{"formula": "InGa₄P₃As₂(112̄0) surface", "sg": "R3m", "case": "7.9 Å thick film", "xc": "DFT-PBEsol", "calculated smallest direct gap [eV]": 1.515}
{"formula": "HfSSe", "sg": "P3m1", "case": "atomically thin sheet, 1L nanosheet", "xc": "DFT-PBE", "calculated smallest direct gap [eV]": 1.688}
{"formula": "zircon-type LaVO₄(110) surface", "case": "10.5 Å thick film", "xc": "r2SCAN+rVV10", "calculated smallest direct gap [eV]": 3.209}
{"formula": "ordered In₀.₇₅Al₀.₂₅N(112̄0) surface", "sg": "P3m1", "case": "5.1 Å thick film", "xc": "DFT-PBEsol", "calculated smallest direct gap [eV]": 0.459}
{"formula": "NaCuO2", "sg": "C2/m", "case": "(010) surface, 8.3 Å film", "xc": "HSEsol", "calculated smallest direct gap [eV]": 1.534}
{"formula": "2H-SnS2", "sg": "P-3m1", "case": "sheet, 2 layers", "measured": "bulk SnS2 (CdI2 type, P-3m1): smallest direct gap = 2.88 eV (single crystal, forbidden direct transitions, optical absorption)", "xc": "HSE06@PBE", "calculated smallest direct gap [eV]": 2.549}
{"formula": "B1 BaTe(110) surface", "case": "12.3 Å thick film", "xc": "GLLB-SC", "calculated smallest direct gap [eV]": 2.967}
{"formula": "RbO3Cl", "sg": "R3m", "case": "(11-20) surface, 6.1 Å film", "xc": "DFT-PBE", "calculated smallest direct gap [eV]": 5.394}
{"formula": "BeMgO₂(112̄0) surface", "sg": "P3m1", "case": "4.5 Å thick film", "xc": "HSE06@PBE", "calculated smallest direct gap [eV]": 4.903}
{"formula": "BeHgZnTe₃(010) surface", "sg": "Cm", "case": "4.3 Å thick film", "xc": "HSE06@PBE", "calculated smallest direct gap [eV]": 2.704}
{"formula": "InGaSe2", "sg": "Pm", "xc": "r2SCAN+D4", "calculated smallest direct gap [eV]": 0.909}
{"formula": "Bi₂O₂Se", "sg": "I4/mmm", "xc": "DFT-HSE06", "calculated smallest direct gap [eV]": 2.053}
{"formula": "ordered Hf₀.₅Zr₀.₅S₂", "sg": "P2/m", "case": "atomically thin sheet, 3-layer slab", "xc": "vdW-DF-cx", "calculated smallest direct gap [eV]": 0.925}
{"formula": "In₂GaAs₃(100) surface", "sg": "I4̄m2", "case": "8.4 Å thick film", "xc": "DFT-HSE06", "calculated smallest direct gap [eV]": 1.564}
{"formula": "AlNbO4", "sg": "Cmmm", "xc": "DFT-HSE06", "calculated smallest direct gap [eV]": 2.869}
{"formula": "α-cristobalite GeO₂(001) surface", "case": "7.3 Å thick film", "measured": "bulk GeO2 (rutile, P42/mnm): band gap = 4.68 eV (10 K, optical absorption)", "xc": "HSE06@PBE", "calculated smallest direct gap [eV]": 3.898}
{"formula": "CsCNO", "sg": "Pnma", "case": "(100) surface, 11.7 Å film", "xc": "HSE06@PBE", "calculated smallest direct gap [eV]": 5.662}
{"formula": "InGa2AlP4", "sg": "Cm", "xc": "PBE0@PBE", "calculated smallest direct gap [eV]": 2.894}
{"formula": "SnGe₃Se₂Te₂", "sg": "Cm", "xc": "HSE06@PBE", "calculated smallest direct gap [eV]": 0.577}
{"formula": "Pb₄CdTe₅", "sg": "I4/m", "xc": "DFT-HSE06", "calculated smallest direct gap [eV]": 1.509}
{"formula": "NaCl-type CsCl(001) surface", "case": "3.5 Å thick film", "measured": "bulk CsCl (Pm-3m): band gap = 8.3 eV", "xc": "PW91", "calculated smallest direct gap [eV]": 4.436}
{"formula": "MgCl₂", "sg": "Pmma", "measured": "MgCl2 (R-3m): band gap = 9.2 eV", "xc": "DFT-HSE06", "calculated smallest direct gap [eV]": 5.820}
{"formula": "InAs", "case": "(110) film, about 9 Å thick, with P for the outermost As", "xc": "PBE+D3(BJ)", "calculated smallest direct gap [eV]": 0.940}
{"formula": "Sb₂Te₃", "sg": "Pnma", "case": "atomically thin sheet, 2-layer slab", "xc": "HSE06@PBE", "calculated smallest direct gap [eV]": 0.966}
{"formula": "W2SSe3", "sg": "P2/m", "xc": "HSE06@PBE", "calculated smallest direct gap [eV]": 1.605}
{"formula": "Si3C2Ge", "sg": "C2221", "case": "(110) surface, 13.6 Å film", "xc": "DFT-PBE", "calculated smallest direct gap [eV]": 0.731}
{"formula": "PtPdSe₂S₂", "sg": "P2₁/c", "xc": "DFT-PBEsol", "calculated smallest direct gap [eV]": 0.684}
{"formula": "ZnSe", "case": "thin (110)-oriented layer, thickness ≈ 8 Å, Te substituted for the outermost Se", "xc": "PBE0@PBE", "calculated smallest direct gap [eV]": 3.275}
{"formula": "Ta₂O₅(110) surface", "sg": "Cmmm", "case": "7.4 Å thick film", "measured": "bulk Ta2O5 (Amm2): band gap = 4.0 eV (powder, diffuse reflectance)", "xc": "DFT-PBEsol", "calculated smallest direct gap [eV]": 3.445}
{"formula": "C(111) surface", "sg": "Fd3̄m", "case": "16.5 Å film with H-terminated surfaces", "measured": "bulk C (diamond, Fd-3m): smallest direct gap = 7.02 eV (single crystal, 295 K, reflectance)", "xc": "HSE06@PBE", "calculated smallest direct gap [eV]": 3.251}
{"formula": "In₃Se₂S", "sg": "Cm", "xc": "HSE06@PBE", "calculated smallest direct gap [eV]": 0.986}
{"formula": "InGaZnO₄(112̄0) surface", "sg": "R3m", "case": "4.9 Å thick film", "measured": "bulk InGaZnO4 (R-3m): band gap = 3.5 eV (single crystal)", "xc": "vdW-DF-cx", "calculated smallest direct gap [eV]": 1.091}